First-principles data

HSE06@PBE gives the (110) face of sphalerite zinc(II) selenide (thickness t = 6.0 Å) a calculated band gap of 2.90 eV. Experimentally, bulk ZnSe (zincblende, F-43m) has a band gap of 2.67 eV.
HSE06@PBE predicts that a neutral O vacancy (site 1 of 2) in Al₃GaO₆ (R3, rhombohedral) (40-atom supercell) has a calculated widest gap near the Fermi level of 4.883 eV and a calculated gap between filled and empty levels of 4.883 eV. Experimentally, Al3GaO6 (alloy, R-3c) has a band gap of 7.88 eV (film, XPS energy-loss onset).
CHGNet 0.3.0 (machine-learned potential) predicts that Ge11AsSi4 (P3m1) (far pair) has an interaction energy of the pair (negative for attraction) of -0.025 eV.
r²SCAN gives 2H-aluminium phosphide a lattice constant a of 3.862 Å, a lattice constant c of 6.346 Å, a density of 2.348 g/cm³, a mean distance to the nearest neighbour of 2.367 Å and a shortest distance between two atoms of 2.367 Å. In experiments on AlP (cubic, F-43m), the density is 2.4 g/cm³ (300 K).
optB86b-vdW gives a free-standing 2D crystal of 3R-MoSSe (R3m, rhombohedral) (2-layer-thick film) a calculated band gap of 0.90 eV. When MoSSe (Janus 1H monolayer, P3m1) is measured, the optical gap is 1.75 eV (monolayer, 77 K, photoluminescence).
r2SCANh+D4 predicts that a free-standing 2D crystal of β-indium monoselenide (2-layer-thick film) has a calculated smallest direct gap of 2.043 eV. Experimentally, bulk InSe (P63/mmc) has a band gap of 1.34 eV (12 K, photoluminescence).
PBE gives Mo₂W₂Nb (C2/m, monoclinic) a lattice constant a of 13.21 Å, a lattice constant b of 4.515 Å, a lattice constant c of 2.767 Å, a density of 13.26 g/cm³, a mean distance to the nearest neighbour of 2.740 Å and a β of the conventional cell of 98.12 °.
PBE gives the (110) face of GeSiO₄ (C222₁, orthorhombic) (thickness t = 15.2 Å) an ionization energy of 8.24 eV.